Simulation summary

crystal & space group & functional & calculated minimum vertical band gap [eV] & measured \\
\hline
stishovite (SiO2) & P42/mnm & GGA-PBEsol & 5.166 & optical gap 8.75 eV (single crystal, 290 K, optical absorption threshold) \\